Ba3CaSn2Sb4 (C2, No. 5)
functional: r²SCAN
remark: doubtful: it includes the strain energy of another functional's geometry
formation energy: -0.85 eV/atom

Bi6Se4S2Te3 (Cm)
functional: PET-OMat-S+D3(BJ) (machine-learned potential)
formation energy: -0.32 eV/atom

Ti2Co6B (Fm-3m, No. 225)
functional: GGA-PBEsol
formation energy: -0.43 eV/atom

MgLaCuZn (F-43m, No. 216)
functional: DFT-LDA
remark: doubtful: it includes the strain energy of another functional's geometry
formation energy: -0.19 eV/atom

Sr6Cu5AgZn6 (P-6, No. 174)
functional: r2SCAN+D3(BJ)
formation energy: -0.06 eV/atom

Sc5Ir4In (P4/mmm)
functional: vdW-DF-cx
remark: doubtful: it includes the strain energy of another functional's geometry
formation energy: -0.96 eV/atom

TaWS4 (Pmma)
functional: optPBE-vdW
formation energy: -1.06 eV/atom

Mg2SnGeN4 (Pc, No. 7)
functional: DFT-LDA
remark: doubtful: it includes the strain energy of another functional's geometry
formation energy: -0.75 eV/atom

In6Ga2Te6SeS (P1, No. 1)
functional: r²SCAN
remark: doubtful: it includes the strain energy of another functional's geometry
formation energy: -0.36 eV/atom

Co2VSiGe (Cmcm)
functional: MS-PBEl
remark: doubtful: it includes the strain energy of another functional's geometry
formation energy: -0.18 eV/atom

Ca2Mg3Y (P4/mmm, No. 123)
functional: OFR2
remark: doubtful: it includes the strain energy of another functional's geometry
formation energy: -0.08 eV/atom

Ga7Te10 (R32)
functional: rev-vdW-DF2
remark: doubtful: it includes the strain energy of another functional's geometry
formation energy: -0.30 eV/atom
expt.: formation enthalpy -958 kJ/mol (relying on a tabulated enthalpy of Ga₂Te₃, at 298 K, by the electromotive force method)